When marcasite FeTe2 (Pnnm) (-1% uniaxial strain along [010]) is calculated with PET-OMat-S (machine-learned potential), the volume is 21.1 Å³/atom. In experiments on unstrained FeTe2 (Pnnm), the volume is 21.44 Å³/atom (diffraction).
When Ru$_{4}$SiPd (P$\bar{6}$m2) is calculated with DFT-PBE (remark: doubtful), the density of states within about 0.2 eV of the Fermi level is 1.194 states/eV per atom.
We ran SevenNet-l3i5 (machine-learned potential) on HfGe$_{2}$SiO$_{8}$ (P3) and found that its lowest optical phonon at the zone centre (negative if imaginary) is -43.81 cm⁻¹.
We ran rSCAN on Ru$_{2}$CoAgAl$_{4}$ (R$\bar{3}$m) and found that its density of states within about 0.2 eV of the Fermi level is 0.392 states/eV per atom.
When K$_{3}$TaNb$_{2}$O$_{9}$ (Cm) (under biaxial strain of +2% in the (100) plane, other dimensions fixed) is calculated with DFT-PBEsol, the mean distance to the nearest neighbour is 2.082 Å, the shortest distance from O to its first shell of neighbours is 1.896 Å and the longest distance from O to its first shell of neighbours is 2.179 Å.
When ScY$_{6}$Li (P$\bar{6}$m2) is calculated with DFT-PBE, the density is 4.017 g/cm³, the mean distance to the nearest neighbour is 3.438 Å, the lattice constant a is 7.075 Å, the lattice constant c is 5.581 Å and the mean distance from the Sc site to its 12 nearest neighbours is 3.482 Å.
When CdPbS$_{2}$ (P3m1) is calculated with DFT-PBE, the volume is 30.7 Å³/atom.
We ran DFT-HSE06 on Li$_{2}$VSe$_{2}$ (P$\bar{4}$m2) (AFM, alternating (100) planes) and found that its largest spin moment on one atom is 2.469 μB.
We ran DFT-r2SCAN on SnGeSi (P3m1) and found that its volume is 25.7 Å³/atom.
We ran optB88-vdW on AgBiNF (P3m1) and found that its electron effective mass is 0.75 m_e.
When Mg$_{2}$OsH$_{6}$ (Fm$\bar{3}$m) (+2% equibiaxial strain in (111)) is calculated with PW91, the volume is 8.5 Å³/atom.
When Zr$_{2}$As$_{3}$PS$_{12}$ (Pm) ([001], [010] shear strain component = +2.25%) is calculated with DFT-PBE, the lowest optical phonon at the zone centre (negative if imaginary) is 50.42 cm⁻¹.
We ran DFT (LDA) on wurtzite InSb (uniaxial strain ε = -1.5% along [1$\bar{1}$00]) and found that its energy relative to the unstrained cell is 1.345 meV/atom and its uniaxial stress, positive in tension is -0.885 GPa.
We ran SCAN on MoOS (F-43m) and found that its largest spin moment on one atom is 1.777 μB.
When In$_{2}$GaAs$_{3}$ (Imm2) is calculated with DFT-PBE (remark: without LO-TO splitting), the highest zone-center phonon is 235 cm-1.
We ran DFT-PBEsol on Na3AlCSe (Ima2) and found that its lattice constant a is 5.732 Å, its lattice constant b is 12.68 Å, its lattice constant c is 6.586 Å, its density is 2.594 g/cm³ and its mean distance to the nearest neighbour is 2.429 Å.
We ran HSEsol on ordered Si$_{0.5}$Ge$_{0.375}$Sn$_{0.125}$ (Pm) (-1.5% equibiaxial strain in (100)) and found that its computed smallest direct gap is 0.473 eV.
When Ru$_{5}$Pt (P$\bar{6}$m2) (-0.75% equibiaxial strain in (0001)) is calculated with DFT-PBE, the lattice constant a is 2.714 Å, the lattice constant c is 13.12 Å, the density is 13.89 g/cm³, the mean distance to the nearest neighbour is 2.638 Å, the shortest distance from Ru to its first shell of neighbours is 2.610 Å and the longest distance from Ru to its first shell of neighbours is 2.790 Å.
We ran DFT-PBEsol on Nb4AlC3 (P63/mmc) (+0.75% uniaxial strain along [1-100]) and found that its mean transverse strain is -0.190 %.
When Ba$_{2}$LaTaO$_{6}$ (R$\bar{3}$) is calculated with HSE03, the computed band gap is 4.89 eV.
We ran PW91 on IrCo$_{3}$ (R$\bar{3}$m) and found that its magnetic moment is 1.32 μB/atom.
When Pt$_{2}$Ni$_{2}$GeSi$_{3}$ (Pm) (-1.6% equibiaxial strain in (001)) is calculated with DFT-PBEsol, the longest distance from Ge to its first shell of neighbours is 2.780 Å and the strain normal to the (001) plane is 1.737 %.
We ran DFT (LDA) on PtS2 (Pa-3) and found that its bulk modulus is 161 GPa.
We ran rigid-ion Morse (force field) on ordered Ge$_{0.25}$Si$_{0.75}$O$_{2}$ (P3m1) and found that its volume is 17.9 Å³/atom.